First-principles data

HSE06 run on BaCaPb(001) in #129, slab thickness = 8.4 Å finished: calculated smallest direct gap = 0.594 eV
r2SCAN run on copper indium sulfide in #33 finished: mean electron effective mass = 0.08 m_e; vs expt.: CuInS2 (I-42d): electron mass 0.16 m_e
PBEsol run on Fe3Al2Si in #194 finished: density of states within about 0.4 eV of the Fermi level = 0.620 states/eV per atom, spin polarisation near the Fermi level = -34.95 %, shear modulus (Hill average) = 94.76 GPa, Young's modulus (Hill average) = 243.6 GPa, elastic constant C11 = 335.2 GPa, elastic constant C12 = 122.6 GPa
HSE06 run on BeSiP2 in #31 finished: hole mass (harmonic mean over directions) = 0.447 m_e
PBEsol run on SrRh6SiAs3 in P-6m2, neutral Si-on-As antisite, 33-atom cell finished: density of states within about 0.4 eV of the Fermi level = 0.431 states/eV per atom
r2SCAN+D3(BJ)-ATM run on Al6P2As3Sb in #156, S substituting for As (site 3 of 3), substitution level 1/9 finished: substitution energy = 0.40 eV
r2SCAN run on InBP2 in #156, Fe substituting for In (site 1 of 2), substitution level 1/8 finished: substitution energy = -1.11 eV
PBEsol run on Hf4NO(110) in #14, slab thickness = 9.3 Å finished: surface energy = 2.43 J/m2
PBEsol run on CsNpAgS3 in Cmcm, neutral Cs vacancy, 36-atom cell finished: density of states within about 0.4 eV of the Fermi level = 0.992 states/eV per atom, spin polarisation near the Fermi level = 99.99 %, net spin moment of the cell = 17 μB, largest spin moment on one atom = 2.885 μB
HSE06 run on BaCeN2(11-20) in #194, slab thickness = 5.5 Å finished: mean distance to the nearest neighbour = 2.279 Å, distance between the film's outermost nuclei = 4.913 Å, shortest distance between two atoms = 2.150 Å
rSCAN run on Ti4Nb4Rh in #139, neutral Nb-on-Ti antisite defect, 27-atom supercell, elemental reference states (remark: doubtful: it includes the strain energy of another functional's geometry) finished: formation energy = 0.03 eV
PET-OMat-S (machine-learned potential) run on Pb3Zn2S2Te3(010) in #8, slab thickness = 8.2 Å finished: surface energy = 0.19 J/m2
r2SCAN run on TiNiAl6 in C2/m finished: density of states within about 0.2 eV of the Fermi level = 0.377 states/eV per atom
BLYP run on Cu3Au-type Ni3In, Cd substituting for In, substitution level 1/8 (remark: doubtful: it includes the strain energy of another functional's geometry) finished: substitution energy = 0.31 eV
r2SCAN run on Au6Ag2Ge in #65 finished: formation energy = 0.04 eV/atom
r2SCAN run on Pb2SnSe3(100) in #65, slab thickness = 9.1 Å finished: mean distance to the nearest neighbour = 2.965 Å, distance between the film's outermost nuclei = 6.054 Å, shortest distance between two atoms = 2.894 Å